{"compound": "MoIr3", "space_group": "P63/mmc", "experiment": "volume = 14.29 Å³/atom (diffraction)", "method": "DFT-PBE", "atomic volume [Å3/atom]": 14.6}
{"compound": "rock salt scandium arsenide", "method": "SevenNet-l3i5 (machine-learned potential)", "remark": "without LO-TO splitting", "top zone-centre optical mode [cm-1]": 229}
{"compound": "γ-triphosphorus pentanitride", "experiment": "volume = 9.25 Å³/atom (diffraction)", "method": "rev-vdW-DF2", "atomic volume [Å3/atom]": 9.4}
{"compound": "ZrHfO₄", "space_group": "#115", "system": "+2% biaxial strain in the (001) plane", "method": "PET-MAD-S 1.6 (machine-learned potential)", "E_strained − E_unstrained [meV/atom]": 15.90, "mean biaxial stress (tension positive) [GPa]": 11.04}
{"compound": "HfSnSe₄", "space_group": "#166", "method": "DFT-PBEsol", "DOS within ~0.2 eV of EF [states/eV per atom]": 0.374}
{"compound": "Ga3AlN4", "space_group": "Pm", "experiment": "Ga3AlN4 (alloy, P63mc): band gap = 3.95 eV (film, 106 nm, 300 K, spectroscopic ellipsometry)", "method": "DFT-PBEsol", "calculated Eg^dir [eV]": 2.384}
{"compound": "simple cubic antimony", "experiment": "volume = 31.55 Å³/atom (diffraction)", "method": "DFT (r2SCAN)", "atomic volume [Å3/atom]": 29.4}
{"compound": "Pb₃HfTi₂O₉", "space_group": "#65", "system": "at 4 GPa", "method": "DFT-PBEsol", "directionally averaged hole effective mass (harmonic mean) [mₑ]": 0.434}
{"compound": "InGaNAs", "space_group": "#160", "system": "+2% uniaxial strain along [0001], other dimensions held", "method": "DFT-PBE", "calculated band gap Eg [eV]": 0.00}
{"compound": "Cd₂HgZn₃Te₆", "space_group": "#156", "system": "P3m1 order with 40% unlike pairs", "method": "MACE-MPA-0 (machine-learned potential)", "atomic volume [Å3/atom]": 33.3}
{"compound": "lead monoxide (PbO)", "system": "sheet, +1% biaxial strain in its plane", "method": "DFT-PBEsol", "mean nearest-neighbour (NN) spacing [Å]": 2.227, "vertical height h between the lowest and highest atoms [Å]": 2.691, "shortest Pb–X distance (X in the first shell) [Å]": 2.227, "maximum distance from Pb to its first-shell neighbors [Å]": 2.481}
{"compound": "LuNi₂O₄", "space_group": "#12", "method": "PBE+U", "atomic volume [Å3/atom]": 12.0}
{"compound": "tetragonal PbTiO3", "space_group": "P4mm", "experiment": "volume = 12.68 Å³/atom (298 K, diffraction)", "method": "DFT (r2SCAN)", "atomic volume [Å3/atom]": 13.2}
{"compound": "Ca₂MgPdHg", "space_group": "#44", "method": "DFT-PBEsol", "ρ_calc [g cm⁻³]": 5.614, "mean nearest-neighbour (NN) spacing [Å]": 2.897, "a-axis length [Å]": 4.392, "length of lattice vector b [Å]": 8.929, "c-axis lattice parameter [Å]": 6.207, "⟨dNN⟩ (Hg site, 3-fold coordination) [Å]": 2.852}
{"compound": "MgAu3", "space_group": "Pm-3m", "method": "SevenNet-0 (machine-learned potential)", "formation energy from the elements [eV/atom]": -0.40}
{"compound": "BaAl2SnO6", "space_group": "P4/mmm", "method": "DFT (r2SCAN)", "remark": "doubtful", "DOS within ~0.2 eV of EF [states/eV per atom]": 0.073}
{"compound": "HfMoC₂O₈", "space_group": "#119", "system": "at 1.5 GPa", "method": "PET-OMat-S (machine-learned potential)", "atomic volume [Å3/atom]": 9.4}
{"compound": "PbSb₂Te₄", "system": "sheet", "method": "DFT (r2SCAN)", "electron affinity [eV]": 4.27}
{"compound": "BiSbSeTe₂", "space_group": "#8", "method": "HSE03", "remark": "doubtful: it includes the strain energy of another functional's geometry", "energy measured from that of the C2/m ordering with an unlike-pair fraction of 56% [meV/atom]": 1.866}
{"compound": "RuCo₆Ni", "space_group": "#6", "system": "-1.5% uniaxial strain along [001]", "method": "DFT-PBEsol", "DOS within ~0.2 eV of EF [states/eV per atom]": 1.373, "DOS spin polarization near EF [%]": -34.20, "maximum site-projected spin moment [Bohr magnetons]": 1.648, "E_strained − E_unstrained [meV/atom]": 3.082, "σ (uniaxial, tension positive) [GPa]": -5.830}
{"compound": "AuCu3OS", "space_group": "R3m", "system": "on the lattice of AgCu3OS", "method": "MACE-MPA-0 (machine-learned potential)", "remark": "doubtful: it relaxed to a cell whose proportions differ from the given one's by over 8%", "elastic stiffness constant C44 [GPa]": 5.78, "Poisson's ratio (Hill)": 0.456, "isotropic aggregate VP [km/s]": 2.779, "shear sound speed (polycrystalline) [km/s]": 0.792, "Debye temperature derived from elastic moduli [K]": 103.2}
{"compound": "SnGe", "space_group": "#12", "system": "+4.5% biaxial strain in the (010) plane", "method": "DFT-PBEsol", "remark": "without LO-TO splitting", "top zone-centre optical mode [cm-1]": 165}
{"compound": "Fe2PtNi", "space_group": "I4/mmm", "method": "EAM (force field)", "shear modulus (VRH average) [GPa]": 45.18, "VRH-averaged elastic modulus E [GPa]": 124.7, "elastic stiffness constant C11 [GPa]": 187.0, "elastic stiffness constant C12 [GPa]": 164.2, "elastic stiffness constant C13 [GPa]": 162.5, "elastic stiffness constant C33 [GPa]": 213.8}
{"compound": "WPd2NiSi2", "space_group": "P3m1", "method": "PET-OMat-S (machine-learned potential)", "atomic volume [Å3/atom]": 13.7}
{"compound": "Nb₃Se₂S₄", "system": "sheet", "method": "DFT (r2SCAN)", "vacuum work function [eV]": 5.99}
{"compound": "HfGeSiN₄", "space_group": "#8", "method": "optB88-vdW", "calculated Eg^dir [eV]": 0.319}
{"compound": "zirconium titanate (ZrTiO₄)", "space_group": "#65", "system": "-1.6% biaxial strain in the (100) plane", "method": "PET-MAD-S 1.6 (machine-learned potential)", "E_strained − E_unstrained [meV/atom]": 10.20, "mean biaxial stress (tension positive) [GPa]": -9.047}
{"compound": "wurtzite aluminum antimonide", "experiment": "AlSb (F-43m): Poisson's ratio = 0.268 (isotropic average of measured elastic constants), longitudinal speed of sound = 4.91 km/s, transverse speed of sound = 2.84 km/s; AlSb (sphalerite, F-43m): Knoop hardness = 395 kgf/mm², or 3.87 GPa (25 g load); AlSb (zincblende, F-43m): Debye temperature = 292 K (300 K)", "method": "MACE-MPA-0+D3(BJ) (machine-learned potential)", "elastic stiffness constant C44 [GPa]": 22.42, "Poisson's ratio (Hill)": 0.318, "theoretical Vickers hardness (Hv, empirical model) [GPa]": 3.693, "isotropic aggregate VP [km/s]": 4.634, "shear sound speed (polycrystalline) [km/s]": 2.393, "Debye temperature derived from elastic moduli [K]": 259.9}
{"compound": "MgTe", "space_group": "Fm-3m", "system": "+1% biaxial strain in the (001) plane", "experiment": "unstrained MgTe (P63mc): volume = 32.42 Å³/atom (diffraction)", "method": "WC", "atomic volume [Å3/atom]": 26.3}
{"compound": "WCrO₆", "space_group": "#225", "system": "on the lattice of WMoO6", "method": "DFT-PBE", "net magnetization [Bohr magnetons per atom]": 0.03}
{"compound": "RuNb₄VN₆", "space_group": "#156", "method": "DFT-PBEsol", "ρ_calc [g cm⁻³]": 8.379, "mean nearest-neighbour (NN) spacing [Å]": 2.129, "a-axis length [Å]": 3.102, "c-axis lattice parameter [Å]": 14.45, "⟨dNN⟩ (Ru site, 6-fold coordination) [Å]": 2.116}
{"compound": "Fe₅Co₄Pt", "space_group": "#123", "method": "EAM (force field)", "remark": "doubtful: it relaxed to a cell whose proportions differ from the given one's by over 8%", "atomic volume [Å3/atom]": 11.5}